Computed values

According to r2SCAN, Zr3TaC3Bi2 [P3m1] has a K_0 of 66 GPa.

According to r2SCAN, triclinic MgVO3 [No. 2] (spin polarisation off) has a ΔH_f of -2.76 eV atom⁻¹.

According to r2SCAN+rVV10, rhombohedral CsAuTe [No. 148] has an average volume per atom of 42.2 Å3/atom. In the lab, CsAuTe (Pmma) shows a volume of 39.55 Å³/atom (diffraction).

According to r2SCAN, Rb2NaGdH6 [Fm-3m] (remark: the magnetic order is undecided) has a net spin moment of 0.00 Bohr magnetons per atom.

At the r2SCAN level, a (01-18) slab of rhombohedral Hf2Zr5B4N4 [No. 166] shows an electron work function of 3.32 eV.

At the r2SCAN+rVV10 level, orthorhombic Ba2SrLa5Ga12 [No. 25] shows a modulus of elasticity in shear of 29 GPa and a modulus of elasticity of 70 GPa.

At the r2SCAN level, a (110) slab of tetragonal LaIrSi3 [No. 107] shows a surface energy per unit area of 1.40 J/m².

According to r2SCAN0, monoclinic BiMg15ScSi7O32 [No. 8] has a D_calc of 4.04 g/cm3 and an energy above the convex hull of competing phases of 89 meV atom⁻¹.

According to r2SCAN, BeAl4P4Se [Pmn21] has a computed E_g^dir of 1.95 eV.

According to r2SCAN, monoclinic Y4AlO6(AsO4) [No. 9] has a ΔH_f of -3.27 eV atom⁻¹.

According to r2SCAN, orthorhombic SrGeO2(OH)2 [No. 43] has a net spin moment of 0.00 Bohr magnetons per atom.

According to r2SCAN+rVV10, KGaSb2 [P42/mnm] has a net spin moment of 0.00 Bohr magnetons per atom.